KMg4As3 in P4/mmm was studied in r2SCAN, where its calculated direct gap Eg,dir equals 1.689 eV. Within mTASK, CsBe4Sb3 in P4/mmm, tetragonal (on the lattice of CsBe4As3) is found to have a calculated direct gap Eg,dir of 0.510 eV. Within WC, ScGaBr6 in Fm-3m is found to have a calculated direct gap Eg,dir of 0.447 eV. Within r2SCAN, AcLaTl2Te3Se in C2/m is found to have a calculated direct gap Eg,dir of 1.818 eV. C26H16O2 in P21/c, monoclinic (at 0.5 GPa) was studied in rVV10, where its calculated direct gap Eg,dir equals 1.688 eV. In the lab, GaS (3-layer polytype, R-3m) shows a band gap of 2.55 eV (film, room-temperature photoluminescence). GaS (gallium(II) sulfide) in R-3m, rhombohedral (+2% biaxial strain in the (10-10) plane, other dimensions held) was studied in HSE06+D3, where its calculated direct gap Eg,dir equals 2.537 eV, its hole effective mass mh* harmonically averaged over directions equals 0.613 m_0, its E(ε) − E(0) equals 3.743 meV per atom and its ⟨σ∥⟩ (tension positive) equals 1.789 GPa. Ba2Ti2SnO8 in C2/m, monoclinic was studied in HSE06, where its calculated direct gap Eg,dir equals 4.456 eV. Ag2ZnIn2S5 in Cm, monoclinic was studied in evGW0@r²SCAN, where its calculated direct gap Eg,dir equals 1.276 eV. As measured, La2O3 (C-form, Ia-3) has an optical gap of 5.6 eV (film, onset of strong absorption, UV absorption edge). Within GW (G₀W₀@HSE06), hexagonal La2O3 in P-3m1 is found to have a calculated direct gap Eg,dir of 5.857 eV. Within SG4, NaZn2AlSe4 in I-42m, tetragonal is found to have a calculated direct gap Eg,dir of 1.553 eV. Pb2Cd2SnSe5 in R3m, rhombohedral was studied in r2SCAN, where its calculated direct gap Eg,dir equals 0.680 eV. Within HSE06, KAg2PCl6 in R3, rhombohedral (+1% biaxial strain in the (0001) plane) is found to have a calculated direct gap Eg,dir of 3.926 eV, an E(ε) − E(0) of 0.111 meV per atom and a ⟨σ∥⟩ (tension positive) of 0.081 GPa. Zn4SnTe4Se in Cm, monoclinic was studied in HSE06, where its calculated direct gap Eg,dir equals 1.931 eV. Within mTASK, Pb7Se6Te in C2/m, monoclinic is found to have a calculated direct gap Eg,dir of 1.499 eV. HgI (mercurous iodide) in I4/mmm, tetragonal was studied in HSEsol, where its calculated direct gap Eg,dir equals 2.695 eV. RbKCu4Cl4I2 in Pm, monoclinic (+4.5% biaxial strain in the (100) plane) was studied in HSE06, where its calculated direct gap Eg,dir equals 3.419 eV, its E(ε) − E(0) equals 2.903 meV per atom and its ⟨σ∥⟩ (tension positive) equals 0.373 GPa.